Calculated properties

* PbGeS₂(001) surface in P1̄: band alignment in G0W0 (on r²SCAN's bands) IP (G0W0) 5.21 eV, one-shot GW electron affinity at the most stable facet 3.51 eV
* tin oxide SnO₂ in P3̄1m: r²SCAN+rVV10 cell volume per atom 11.8 Å³ per atom [experimental value: SnO2 (P42/mnm): volume = 11.91 Å³/atom (diffraction)]
* NaSi(CN₂)N in Pca2₁: r2SCAN mass density 2.28 g/cm3, energy relative to the most stable decomposition products 18 meV atom⁻¹, cohesive energy E_c 5.34 eV atom⁻¹
* rhenium aluminum silicide Re₂Al₂Si in I4mm, spin polarization neglected: r2SCAN formation enthalpy -0.27 eV atom⁻¹
* HgCd2Cl6 in R-3m: r²SCAN+rVV10 formation enthalpy -1.23 eV atom⁻¹
* cesium strontium copper silicide CsSrCu₄Si₂ in P6₃/mmc, (0001) surface plane: r²SCAN+rVV10 E_surf 0.47 J/m2
* bulk Si + 1 Ga − 3 Si (config. 933912): PBEsol energy relative to the initial configuration -0.52 eV
* Na₂S₂O₃ in Pnma: r2SCAN cell volume per atom 16.5 Å³ per atom [experimental value: Na2S2O3 (P21/c): volume = 15.81 Å³/atom (diffraction)]
* SrPtCd in Pnma: PBE cell volume per atom 24.9 Å³ per atom [experimental value: volume = 24.41 Å³/atom (298 K, diffraction)]
* cesium ruthenium rhodium arsenide Cs₂Ru₃Rh₃As₅ in Imm2, (001) surface plane: r²SCAN+rVV10 E_surf 0.50 J/m2
* intermetallic BaScSn in I4/mmm, face: (0 0 1): PBE average surface energy of the equilibrium crystal shape 0.42 J/m2, percentage of total facet area from the dominant form in the equilibrium morphology 57 %, equilibrium morphology flatness 3.01, elongation of the equilibrium crystal shape 1, ECS sphericity 0.75, 5 nm particle formation energy -0.422 eV atom⁻¹
* cerium iridium boride CeIr₂B₂ in I4/mmm: LDA mass density 13.03 g/cm3, D(E_F) 1.01 per eV per atom